Compound	Symmetry	Case	Functional	Result	measured
TiRu3O8	P2/m	neutral O vacancy (site 4 of 4), 48-atom cell, from the pure elements	r²SCAN+D3(BJ)-ATM	ΔE<sub>f</sub> 4.09 eV	-
Ba-Ga compound Ba<sub>5</sub>Ga	P4/mmm	(110) facet, 5.8 Å thick film	rVV10	surface energy 0.42 J m⁻²	-
o-silicon diphosphide	Pnma	nanosheet, 1-layer	LDA	computed band-gap energy 1.40 eV	bulk SiP2 (Pnma): optical gap = 2.06 eV (5.5 K, A-exciton photoluminescence)
Rh-Co-Ga compound Rh<sub>4</sub>CoGa<sub>5</sub>	P4/mmm	-	PBEsol	lowest zone-centre optic mode frequency (negative when imaginary) 54.10 cm-1	-